Simulation summary

r²SCAN+rVV10 run on Bi(HF2)F4 in P-1 finished: E_f = -1.9 eV/atom
r²SCAN+rVV10 run on Ni2TiTe2 in R-3m finished: atomic volume = 20 Å³/atom
DFT (r2SCAN) run on Na2NiTe2 in Cmc21 finished: atomic volume = 26 Å³/atom
hybrid DFT (HSE06) run on tetragonal WO3 in P4/nmm finished: computed band-gap energy = 1.7 eV; vs experiment: WO3 (monoclinic, P21/c): band gap = 2.8 eV
r²SCAN+rVV10 run on LaNi2GeP in I4mm finished: magnetic moment per atom = 0.0 Bohr magnetons per atom
DFT (r2SCAN) run on LaCuTeSe in P3m1 (remark: without LO-TO splitting) finished: highest Γ-point phonon frequency = 180 cm^-1
DFT (r2SCAN) run on LiMgVO4 in Cmcm finished: computed band-gap energy = 3.7 eV; vs experiment: band gap = 3.43 eV (powder, UV-Vis diffuse reflectance)
DFT (r2SCAN) run on KNaTa2S4 in P-3m1, temperature: 300 finished: Γ_4ph/Γ_total of heat-carrying phonons at 300 K (r2SCAN, BTE) = 9 %, phonon MFP at 50% of cumulative κL at 300 K from the Boltzmann transport equation with r2SCAN = 66.0 nm
DFT (r2SCAN) run on AgNbO3 in R3c finished: electronic part of the relative permittivity (εel) = 6.06, lowest optical phonon frequency at Γ = 69 cm^-1, highest Γ-point phonon frequency including LO–TO splitting = 890 cm^-1, average polar-mode frequency ⟨ω⟩ = 125 cm^-1
r²SCAN+rVV10 run on InSn2Cl5 in P21/c finished: density = 4.03 g/cm³, energy relative to competing phases = 20 meV atom⁻¹, cohesive energy = 3.18 eV/atom
hybrid DFT (HSE06) run on NaTlO2 in R-3m finished: computed band-gap energy = 1.8 eV
DFT (r2SCAN) run on Y2MgZn2 in I4/mmm finished: magnetic moment per atom = 0.0 Bohr magnetons per atom
DFT (r2SCAN) run on YB2C in Pmma finished: atomic volume = 11 Å³/atom
r²SCAN+rVV10 run on Zr2N2ICl in C2/m finished: density = 5.34 g/cm³, energy relative to competing phases = -7 meV atom⁻¹, cohesive energy = 5.99 eV/atom
DFT (r2SCAN) run on In2ThO4 in P4/mmm finished: E_f = -2.6 eV/atom
r²SCAN+rVV10 run on TiAuCd6 in P4/nmm finished: magnetic moment per atom = 0.0 Bohr magnetons per atom
hybrid DFT (HSE06) run on TlBiSe2 in P3m1 finished: computed minimum direct energy gap = 0.56 eV
hybrid DFT (HSE06) run on CsNaPbF6 in F-43m finished: computed minimum direct energy gap = 5.73 eV
DFT (r2SCAN) run on RbBa2SbS5 in I4/mcm finished: atomic volume = 30 Å³/atom
DFT (r2SCAN) run on Li6BeO4 in P63mc finished: density = 2.28 g/cm³, energy relative to competing phases = 15 meV atom⁻¹, cohesive energy = 4.39 eV/atom
r²SCAN+rVV10 run on Cs2Ge2IBr5 in Pm finished: E_f = -1.2 eV/atom
hybrid DFT (HSE06) run on KNa2TaS4 in P-421c finished: computed band-gap energy = 3.4 eV
optB86b-vdW run on Ge3As4 in I-42m finished: atomic volume = 23 Å³/atom
BEEF-vdW run on Sr2CaC3S in P21 finished: atomic volume = 20 Å³/atom
hybrid DFT (HSE06) run on pyrite-type PdAs2 finished: computed band-gap energy = 0.0 eV
hybrid DFT (HSE06) run on CuSbTe2 in P3m1 finished: computed band-gap energy = 0.8 eV
DFT (r2SCAN) run on Ba2ThZrO6 in P4/mbm finished: E_f = -3.6 eV/atom
DFT (r2SCAN) run on ScTaO4 in I-4m2 finished: magnetic moment per atom = 0.0 Bohr magnetons per atom
optB88-vdW run on GeBrCl in Pmn21 finished: atomic volume = 28 Å³/atom
r²SCAN+rVV10 run on K2SbAsSe4 in C2 finished: E_f = -0.7 eV/atom
rev-vdW-DF2 run on NaBiF4 in P3 finished: magnetic moment per atom = 0.0 Bohr magnetons per atom
DFT (r2SCAN) run on Ac3Th in P4/mmm finished: atomic volume = 42 Å³/atom